{"formula": "ordered Hf0.5Zr0.5SeTe", "sg": "Cm, no. 8", "xc": "r2SCAN+D3(BJ)-ATM", "average volume per atom [Å3/atom]": 28.4}
{"formula": "Ag2ZnSiS4", "sg": "I-42m, no. 121", "xc": "PBEsol", "average volume per atom [Å3/atom]": 20.2}
{"formula": "KB3S5", "sg": "P1, no. 1", "xc": "r²SCAN", "frequency of the lowest Γ-point optical mode (negative values denote imaginary frequencies) [cm⁻¹]": 71.33}
{"formula": "BaZn2SiGe", "sg": "Imm2, no. 44", "xc": "PBEsol", "average volume per atom [Å3/atom]": 20.5}
{"formula": "magnesite (MgCO3)", "sg": "R-3c", "xc": "HSE06", "theoretical Eg [eV]": 7.07}
{"formula": "ScYAuAg", "sg": "F-43m, no. 216", "xc": "rSCAN", "density of states within about 0.2 eV of the Fermi energy [states/eV per atom]": 0.636, "Fermi-surface average of vF [10⁵ m/s]": 4.608}
{"formula": "La2PTe", "sg": "R-3m, no. 166", "xc": "SG4", "remark": "without LO-TO splitting", "highest Γ-point phonon frequency [cm⁻¹]": 254}
{"formula": "HfSn2", "sg": "Cmcm, no. 63", "case": "biaxial ε∥ = -2.25%, (001) plane", "xc": "HSE06", "frequency of the lowest Γ-point optical mode (negative values denote imaginary frequencies) [cm⁻¹]": 61.89}
{"formula": "monoclinic Cu2SiS3", "sg": "Cc", "case": "-1.5% biaxial strain in the (001) plane", "xc": "PBEsol+D3(BJ)", "theoretical min. direct gap [eV]": 1.115, "lab value": "unstrained Cu2SiS3 (Cc): band gap = 2.56 eV (powder)"}
{"formula": "Rb2BaSn2Te4", "sg": "C2/m, no. 12", "xc": "PBEsol", "heat of formation [eV/atom]": -0.87}
{"formula": "spinel nickel orthogermanate", "case": "under an applied pressure of 12 GPa", "xc": "r²SCAN", "magnetic moment [μ_B/atom]": 0.57}
{"formula": "TlErTe2", "sg": "R-3m, no. 166", "xc": "PBEsol", "remark": "not the ground state; doubtful", "average volume per atom [Å3/atom]": 32.6}
{"formula": "TiAgB", "sg": "Cmcm, no. 63", "case": "biaxial ε∥ = -1.2%, (100) plane", "xc": "BLYP", "theoretical Eg [eV]": 0.00}
{"formula": "Cd3Zn4Se7", "sg": "R3m, no. 160", "case": "biaxial ε∥ = +1%, (0001) plane", "xc": "PBEsol", "theoretical min. direct gap [eV]": 0.650}
{"formula": "HfTiMoPt", "sg": "I4/mmm", "xc": "HISS", "average volume per atom [Å3/atom]": 16.8}
{"formula": "RuSi", "sg": "Pnma", "xc": "r²SCAN", "heat of formation [eV/atom]": -0.58, "lab value": "RuSi (phase not stated): formation enthalpy = -15.9 kcal/mol (298 K)"}
{"formula": "Cu2HgPbS4", "sg": "I-42m, no. 121", "xc": "SevenNet-0 (machine-learned potential)", "remark": "without LO-TO splitting", "highest Γ-point phonon frequency [cm⁻¹]": 259}
{"formula": "BeTe", "sg": "F-43m", "case": "+0.75% shear strain between [110] and [001]", "xc": "PBEsol on HSE06 bands + spin-orbit coupling", "300 K electron mobility averaged over x, y and z [cm²/(V s)]": 381.4, "orientation-averaged mobility of holes at room temperature [cm²/(V s)]": 537.0, "lab value": "unstrained BeTe (zincblende, F-43m): hole mobility = 20 cm²/(V s) (298 K)"}
{"formula": "SrPdRuGe2", "sg": "F222, no. 22", "xc": "HSE06", "density of states within about 0.4 eV of the Fermi energy [states/eV per atom]": 0.260}
{"formula": "AgPbIrH6", "sg": "P3m1, no. 156", "xc": "r²SCAN", "direction-averaged hole mass mh (harmonic mean) [mₑ]": 0.776}
{"formula": "InB3N4", "sg": "Cm, no. 8", "case": "biaxial ε∥ = -0.5%, (001) plane", "xc": "r²SCAN", "unit-cell parameter a [Å]": 9.429, "b-axis lattice constant [Å]": 2.641, "unit-cell parameter c [Å]": 5.721, "ρ [g/cm^3]": 4.888, "⟨dNN⟩ [Å]": 1.564, "distance from nitrogen to the closest atom in its first coordination shell [Å]": 1.466}
{"formula": "ordered Sr3Sn0.5Ge0.5O", "sg": "Fm-3m, no. 225", "xc": "LDA", "compression modulus [GPa]": 55}
{"formula": "Sr2Pd2FeRuGe4", "sg": "C222", "xc": "HSE06", "remark": "doubtful: the cell isn't fully relaxed", "density of states within about 0.4 eV of the Fermi energy [states/eV per atom]": 0.308, "near-EF spin polarization [%]": 9.91, "maximum local spin moment [μ_B]": 3.319, "SrPdRuGe2–SrPdFeGe2 mixing energy (I-4m2 endmembers as reference) [meV/atom]": 9.108}
{"formula": "LiCa2AgBr6", "sg": "R3", "xc": "sX-LDA", "theoretical Eg [eV]": 4.42}